Calculated properties

With r²SCAN, we obtain for Fe4Zn (Fmmm) a ΔHf of 0.00 eV/atom.
With r²SCAN, we obtain for Co2GaAl (Fm-3m, #225) a ΔHf of -0.36 eV/atom.
Calculations on TlMnF6 (P-1) with r2SCAN+U yield a ΔHf of -2.37 eV/atom.
With r²SCAN, we obtain for NbNiB2 (Pnma, #62) a ΔHf of -0.67 eV/atom.
Calculations on Hf2NbAl (Cmcm) with r²SCAN yield a ΔHf of -0.24 eV/atom.
Calculations on NaSrPO4 (P61) with r²SCAN yield a ΔHf of -2.83 eV/atom.
Experiment gives HfC (Fm-3m) a formation enthalpy of -208 kJ/mol (298 K). With r²SCAN, we obtain for NaCl-type HfC a ΔHf of -1.09 eV/atom.
Calculations on CoIn2 (Fddd, #70) with GGA-PBEsol yield a ΔHf of -0.02 eV/atom.
With r2SCAN+U, we obtain for UMoO5 (Pcca, #54) a ΔHf of -2.83 eV/atom.
Calculations on CuGa3As2Te2 (P-4m2, #115) with HSE06+D3 yield a ΔHf of -0.37 eV/atom.
Calculations on pyrochlore Lu2Mn2O7 with HSE yield a ΔHf of -2.64 eV/atom.
Calculations on monoclinic Na3YCl6 (P21/c) with r2SCAN+rVV10 yield a ΔHf of -2.37 eV/atom.
Experimentally, TiSi2 (Fddd) has a formation enthalpy of -160 kJ/mol (mass spectrometry). With revTPSS, we obtain for C49 TiSi2 a ΔHf of -0.71 eV/atom.
With r²SCAN, we obtain for AgGa2Te3I (P1) a ΔHf of -0.37 eV/atom.
Calculations on LaRuGe3 (I4mm, #107) with r²SCAN yield a ΔHf of -0.66 eV/atom.
Calculations on RhSn3 (Cmce, #64) with r²SCAN yield a ΔHf of -0.27 eV/atom.